Simulation summary

KNa7Mn2O6 (C2/m) was studied in PBE+U, where its net magnetization equals 0.00 Bohr magnetons per atom.

Within r²SCAN, alpha-titanium (P6_3/mmc) ((0001) biaxial strain, ε = +0.5%) is found to have a wavenumber of the lowest-lying optical phonon at the Brillouin zone centre (negative if imaginary) of 149.1 cm^-1.

Within GGA-PBEsol, Mg2SnSiO6 (R3) (-1.5% uniaxial strain along [0001]) is found to have a volume per atom of 9.9 Å³/atom.

Within GGA-PBE, PbSnTl2I6 (P4/mmm) is found to have a calculated VBM–CBM gap of 0.61 eV.

CuTi (P4/nmm) ((001) biaxial strain, ε = -3%) was studied in GGA-PBE, where its density of states N(E) averaged over approximately EF ± 0.2 eV equals 0.609 states/eV per atom, its average band velocity magnitude at EF equals 3.960 10⁵ m/s, its strain energy per atom equals 13.14 meV/atom and its average in-plane stress (tensile positive) equals -4.317 GPa.

Within GGA-PBEsol, CuPt-ordered AlGaAs2 (R3m) (-4.5% uniaxial strain parallel to [0001]) is found to have a strain energy per atom of 18.65 meV/atom and an applied uniaxial stress (σ > 0 for tension) of -5.683 GPa.

A sheet of Y2Sb4Te9 (on the lattice of Bi2Sb4Te9) was studied in RPBE, where its E_vac − E_CBM equals 3.89 eV.

K2Sb2Al2O7 (P-3m1) was studied in r²SCAN+D3(BJ)-ATM, where its volume per atom equals 16.9 Å³/atom. Experiment gives it a volume of 17.00 Å³/atom (293 K, diffraction).

Within PBE+D3(BJ), PtSnS4 (C2/m) (at the lattice parameters of SnPtSe4) is found to have a mean nearest-neighbour (NN) spacing of 2.468 Å and an average nearest-neighbor distance at the 3-coordinate S site of 2.544 Å.

Within DFT-LDA, ZnMg7Ca4 (Amm2) is found to have a volume per atom of 25.0 Å³/atom.

Ga3InO6 (R32) was studied in HSE06@PBE, where its calculated VBM–CBM gap equals 3.40 eV. Measurements on (In0.25Ga0.75)2O3 (alloy) find a band gap of 4.55 eV (film).

Within GGA-PBEsol, AgLaO2 (R-3m) (remark: doubtful) is found to have a me* of 0.68 m0.

Within GGA-PBEsol, Pt7Co2Fe3 (P-4m2) is found to have a net magnetization of 1.24 Bohr magnetons per atom.

Within r²SCAN, SnSiO4 (F-43m) is found to have a volume per atom of 22.3 Å³/atom.

Within DFT-LDA, ScIn4SbAs5N (P3m1) (remark: doubtful: it includes the strain energy of another functional's geometry) is found to have an enthalpy of formation of -0.08 eV atom⁻¹.

Within GGA-PBEsol, MoWO6 (P4/mmm) (8 GPa) is found to have a volume per atom of 13.3 Å³/atom.

Sr2TiN2Br2 (I4/mmm) (at 10 GPa) was studied in GGA-PBE, where its volume per atom equals 17.8 Å³/atom.

ZnCdTe2 (P3m1) ((0001)-plane biaxial strain: +3%, cell clamped out of plane) was studied in DFT-LDA, where its wavenumber of the lowest-lying optical phonon at the Brillouin zone centre (negative if imaginary) equals 37.47 cm^-1.

CoTl3Na3O4 (P6_3mc) was studied in r²SCAN, where its largest local spin magnetic moment μ_spin equals 2.510 μ_B.

InBAs2 (R3m) was studied in GGA-PBEsol, where its density of states N(E) averaged over approximately EF ± 0.2 eV equals 0.133 states/eV per atom.

PtRb2H6 (Fm-3m) was studied in GGA-PBEsol, where its Hill-averaged shear modulus GH equals 7.52 GPa, its isotropic Young's modulus in the Voigt–Reuss–Hill (VRH) scheme equals 19.48 GPa, its c11 equals 25.65 GPa, its c12 equals 10.89 GPa and its c44 equals 7.62 GPa.

Sb3In2 (P-3m1) was studied in PET-OMAD-S (machine-learned potential) (remark: doubtful: it relaxed to a cell whose proportions differ from the given one's by over 8%), where its volume per atom equals 28.7 Å³/atom.

Within GGA-PBEsol, zinc-blende ZnS (F-43m) (-0.75% uniaxial strain parallel to [111]) (remark: without LO-TO splitting) is found to have a highest optical phonon frequency at Γ of 283 cm^-1. Experimentally, unstrained ZnS (F-43m) has a highest zone-centre phonon of 276.9 cm⁻¹ (inelastic neutron scattering at room temperature).

NbZrN2 (Fd-3m) was studied in PET-MAD-S 1.6 (machine-learned potential), where its bulk elastic modulus equals 230 GPa.